[DFT (r2SCAN)] δ-TiN, +1% biaxial strain in the (001) plane: resistivity from phonons at 300 K (in the basal plane) = 19.61 μΩ cm, resistivity from phonons at 300 K (along c) = 16.28 μΩ cm, electron-phonon coupling constant λ = 0.805, electrons' mean free path at 300 K = 3.445 nm [experimental value: unstrained TiN (Fm-3m): resistivity 25 μΩ cm (bulk); unstrained TiN (face-centred cubic, Fm-3m): resistivity 21.7 μΩ cm]
[DFT (r2SCAN)] Ge1 V1 Zn1 (space group P4/nmm): resistivity from phonons at 300 K (in the basal plane) = 30.11 μΩ cm, resistivity from phonons at 300 K (along c) = 86.47 μΩ cm, electron-phonon coupling constant λ = 0.496, electrons' mean free path at 300 K = 3.837 nm
[DFT (r2SCAN)] Zr2GaC (space group R3m) (remark: doubtful): resistivity from phonons at 300 K (in the basal plane) = 24.49 μΩ cm, resistivity from phonons at 300 K (along c) = 172.9 μΩ cm, electron-phonon coupling constant λ = 0.535, electrons' mean free path at 300 K = 6.761 nm
[DFT (r2SCAN)] Zr4NiGe (space group I422): resistivity from phonons at 300 K (in the basal plane) = 120.0 μΩ cm, resistivity from phonons at 300 K (along c) = 74.23 μΩ cm, electron-phonon coupling constant λ = 0.722, electrons' mean free path at 300 K = 1.793 nm
[DFT (r2SCAN)] Ba1 Lu1 Te2 (space group R-3m), on the lattice of BaLaTe2: resistivity from phonons at 300 K (in the basal plane) = 39.42 μΩ cm, resistivity from phonons at 300 K (along c) = 49.56 μΩ cm, electron-phonon coupling constant λ = 0.370, electrons' mean free path at 300 K = 5.909 nm
[DFT (r2SCAN)] Cd1 Si1 Sr1 (space group I-4m2), on the lattice of SrAgSi: resistivity from phonons at 300 K (in the basal plane) = 45.65 μΩ cm, resistivity from phonons at 300 K (along c) = 156.8 μΩ cm, electron-phonon coupling constant λ = 0.397, electrons' mean free path at 300 K = 4.758 nm
[DFT (PBEsol)] Re1 Si1 Ta1 (space group P-62m): resistivity from phonons at 300 K (in the basal plane) = 251.3 μΩ cm, resistivity from phonons at 300 K (along c) = 91.85 μΩ cm, electron-phonon coupling constant λ = 1.693, electrons' mean free path at 300 K = 1.502 nm [experimental value: Re1 Si1 Ta1 (orthorhombic TiFeSi type, Ima2): electron–phonon coupling constant 0.63 (ceramic, by McMillan's formula, specific heat and Tc)]
[DFT (PBEsol)] B1 Se1 Ti1 Zr1 (space group P-6m2), on the lattice of ZrTiCSe: resistivity from phonons at 300 K (in the basal plane) = 24.97 μΩ cm, resistivity from phonons at 300 K (along c) = 49.87 μΩ cm, electron-phonon coupling constant λ = 0.424, electrons' mean free path at 300 K = 4.625 nm
[DFT (r2SCAN)] B2 Ti2 V1 (space group P4/mbm): resistivity from phonons at 300 K (in the basal plane) = 30.12 μΩ cm, resistivity from phonons at 300 K (along c) = 19.73 μΩ cm, electron-phonon coupling constant λ = 0.505, electrons' mean free path at 300 K = 3.471 nm
[DFT (r2SCAN)] Al1 N1 Zr2 (space group R3m): resistivity from phonons at 300 K (in the basal plane) = 22.02 μΩ cm, resistivity from phonons at 300 K (along c) = 46.43 μΩ cm, electron-phonon coupling constant λ = 0.373, electrons' mean free path at 300 K = 6.519 nm
[DFT (PBEsol)] B3 Ru2 (space group P63/mmc): resistivity from phonons at 300 K (in the basal plane) = 4.465 μΩ cm, resistivity from phonons at 300 K (along c) = 8.469 μΩ cm, electron-phonon coupling constant λ = 0.129, electrons' mean free path at 300 K = 30.03 nm
[DFT (r2SCAN)] Ca1 Cu1 N1 P1 (space group P4/nmm): resistivity from phonons at 300 K (in the basal plane) = 9.410 μΩ cm, resistivity from phonons at 300 K (along c) = 124.8 μΩ cm, electron-phonon coupling constant λ = 0.219, electrons' mean free path at 300 K = 14.93 nm
[DFT (r2SCAN)] Zr2WTa3 (space group R-3m): resistivity from phonons at 300 K (in the basal plane) = 65.19 μΩ cm, resistivity from phonons at 300 K (along c) = 59.70 μΩ cm, electron-phonon coupling constant λ = 0.758, electrons' mean free path at 300 K = 1.727 nm
[DFT (PBEsol)] Ge3 Ir1 Sr1 (space group I4mm), on the lattice of SrNiGe3: resistivity from phonons at 300 K (in the basal plane) = 24.85 μΩ cm, resistivity from phonons at 300 K (along c) = 16.95 μΩ cm, electron-phonon coupling constant λ = 0.350, electrons' mean free path at 300 K = 9.771 nm
[DFT (r2SCAN)] delafossite PdCoO2 (space group R-3m): resistivity from phonons at 300 K (in the basal plane) = 3.230 μΩ cm, resistivity from phonons at 300 K (along c) = 956.1 μΩ cm, electron-phonon coupling constant λ = 0.061, electrons' mean free path at 300 K = 49.31 nm [experimental value: resistivity 3.1 μΩ cm (delafossite 3R, in the basal plane, 295 K, four-wire transport on focused-ion-beam-patterned crystal), resistivity 1070 μΩ cm (single crystal, along c, 300 K)]
[DFT (r2SCAN)] Cd1 Zr5 (space group P4/mmm): resistivity from phonons at 300 K (in the basal plane) = 59.41 μΩ cm, resistivity from phonons at 300 K (along c) = 94.29 μΩ cm, electron-phonon coupling constant λ = 0.889, electrons' mean free path at 300 K = 2.329 nm